Simulation summary

Ta3SeI7 (P6_3mc, No. 186), P = 2 GPa | PBE+D3(BJ) | frequency of the lowest Γ-point optical mode (negative values denote imaginary frequencies): 25.11 1/cm
tungsten disulfide (P6_3/mmc, No. 194), (0001) in-plane biaxial strain of +1%, no out-of-plane cell relaxation | GFN1-xTB (tight binding) | computed band-gap energy: 1.6 eV; vs measured: unstrained WS2 (layer-type, P63/mmc): band gap = 1.35 eV
Co6TiSiGe5 (P6mm, No. 183) | DFT-PBEsol | volume per atom: 12 Å3/atom
η2-AlCu, initial symmetry P-1 | MACE-MPA-0 (machine-learned potential) | formation energy from the elements: -0.2 eV per atom; vs measured: formation enthalpy = -39.9 kJ/mol (η2)
Mg2HfZrO6 (I4/m, No. 87) | SevenNet-0 (machine-learned potential) (remark: without LO-TO splitting) | highest-frequency Γ mode without LO–TO splitting: 895 1/cm
platinum(II) sulfide (P4_2/mmc, No. 131), (001) in-plane biaxial strain of +2%, no out-of-plane cell relaxation | DFT-PBEsol | average nearest-neighbor distance ⟨dNN⟩: 2.332 Å | distance from platinum to the closest atom in its first coordination shell: 2.332 Å | longest Pt bond length in the first coordination shell: 2.332 Å
tin selenide (Pnma, No. 62), with the lattice vectors of GeSe | rev-vdW-DF2 | DOS within ~0.4 eV of EF: 0.086 states/eV per atom
NaAgCl2 (P4/mmm, No. 123) | BLYP | volume per atom: 24 Å3/atom
PbBi (P-6m2, No. 187) | WC | computed band-gap energy: 0.0 eV
WC-type molybdenum phosphide, under biaxial strain of +1.2% in the (0001) plane | PET-OMat-S (machine-learned potential) | strain energy Es: 4.366 meV atom⁻¹ | mean in-plane stress σ∥ (positive = tensile): 4.051 GPa
Sr2ZrHfO6 (P4mm) | SevenNet-l3i5 (machine-learned potential) | VRH shear modulus G: 65.92 GPa | Hill-averaged Young's modulus: 171.7 GPa | structural energy difference relative to the Amm2 form: -0.34 meV atom⁻¹ | ν_VRH: 0.302 | longitudinal acoustic velocity (polycrystalline average): 6.139 km s⁻¹ | vt (polycrystal): 3.268 km s⁻¹
ordered Ta0.4Nb0.6P (P-6m2, No. 187) | optB86b-vdW | computed band-gap energy: 0.0 eV
Na3AlCSe (Ima2, No. 46), under biaxial strain of +2% in the (001) plane | WC | average electron effective mass: 0.16 m₀
sodium silicide (C2/c, No. 15) | DFT-PBEsol | lattice parameter a: 11.88 Å | unit cell dimension b: 6.384 Å | unit cell dimension c: 10.90 Å | calculated density: 1.843 g/cm³ | average nearest-neighbor distance ⟨dNN⟩: 2.657 Å | β (conventional cell): 117.1 deg; vs measured: a = 12.154, b = 6.545, c = 11.132 Å (293 K, X-ray diffraction, on the paper's own axes)
LiBeSb (P6_3mc, No. 186) | DFT-PBEsol | volume per atom: 17 Å3/atom; vs measured: volume = 16.78 Å³/atom (diffraction)
α-quartz GeO2 (P3221), +1.2% biaxial strain in the (0001) plane | DFT-PBE | perpendicular strain ε⊥ along the (0001) normal: -0.599 %
Pd2Ni3 (Immm, No. 71), AFM stacking of FM (110) layers | DFT-PBE | net magnetization: 0.0 μB per atom
LiInOTe (Pmm2, No. 25), under biaxial strain of -1.5% in the (001) plane | DFT-PBEsol | DOS within ~0.2 eV of EF: 0.273 states/eV per atom | average vF: 4.750 10⁵ m/s | strain energy Es: 1.310 meV atom⁻¹ | mean in-plane stress σ∥ (positive = tensile): -0.538 GPa
YLuO3 (P3m1, No. 156), under biaxial strain of +2.4% in the (0001) plane | hybrid DFT (HSE06) | computed lowest direct band-gap energy E_dir: 5.696 eV
Ba2SrSeO6 (R-3, No. 148) | DFT-PBEsol | average electron effective mass: 0.49 m₀
ZrSiO4 (F-43m), -1.5% biaxial strain in the (110) plane | DFT-PBEsol | volume per atom: 23 Å3/atom; vs measured: unstrained ZrSiO4 (I41/amd): volume = 10.90 Å³/atom (diffraction)
YAl3O6 (R3), +0.8% uniaxial strain along [0001] | DFT-PBEsol | volume per atom: 10 Å3/atom
MoReS2Se2 (P-6m2, No. 187) | optB88-vdW | formation energy from the elements: -0.6 eV per atom
Co (Fm-3m) | DFT-PBEsol | elastic Debye temperature θD: 545.4 K; vs measured: Debye temperature = 410 K (cubic)
LiAg7O4 (C2/m) | DFT-PBEsol | lattice parameter a: 6.384 Å | unit cell dimension b: 6.795 Å | unit cell dimension c: 9.134 Å | calculated density: 6.925 g/cm³ | average nearest-neighbor distance ⟨dNN⟩: 1.973 Å | β (conventional cell): 90.82 deg
niobium digermanide (I4/mmm, No. 139) | DFT-PBE | DOS within ~0.2 eV of EF: 0.325 states/eV per atom | average vF: 6.785 10⁵ m/s
calcium fluoride (Fm-3m, No. 225) | DFT (LDA) | average electron effective mass: 0.55 m₀
Sr3Fe2O5Br2 (I4/mmm, No. 139) | PBE+D3(BJ) (remark: not the ground state) | lattice parameter a: 3.917 Å | unit cell dimension c: 25.61 Å | calculated density: 5.193 g/cm³ | average nearest-neighbor distance ⟨dNN⟩: 2.303 Å | distance from strontium to the closest atom in its first coordination shell: 2.531 Å | longest Sr bond length in the first coordination shell: 2.866 Å; vs measured: a = 3.96, c = 25.425 Å (powder XRD)
B4C2Sn (R3m, No. 160) | DFT (LDA) | DOS within ~0.2 eV of EF: 0.172 states/eV per atom
CuZn2Te3 (P3m1, No. 156), P = 2 GPa | PET-MAD-S 1.6 (machine-learned potential) | volume per atom: 26 Å3/atom
α-silicon nitride, (0001) in-plane biaxial strain of +3%, no out-of-plane cell relaxation | DFT (LDA) | strain energy Es: 30.78 meV atom⁻¹ | mean in-plane stress σ∥ (positive = tensile): 15.02 GPa
scheelite hafnium germanate, +1.5% axial strain in the [110] direction | DFT-PBEsol | computed band-gap energy: 3.9 eV